Simulation summary

Compound	Symmetry	experiment	Method	V/N [Å^3/atom]
Mn3Be3C	Fd-3m	-	DFT-r2SCAN	9.4
TlSb (thallium antimonide)	F4̄3m	TlSb (Pm-3m): volume = 28.76 Å³/atom (diffraction)	r²SCAN+rVV10	36.8
Ba₂TiSiP₄	Fddd	-	DFT-r2SCAN	26.4
Co₅Pd₃	P4/mmm	-	DFT-r2SCAN	12.5
Ba8W8C15	P1	-	r²SCAN+rVV10	20.1
Mg₃SiO₄F₂	Pnma	volume = 10.38 Å³/atom (296 K, diffraction)	DFT-r2SCAN	10.5
Al₂MoO₆	P2₁/c	-	DFT-r2SCAN	10.9
FeMoO₃	R3̄	-	r²SCAN+U	11.8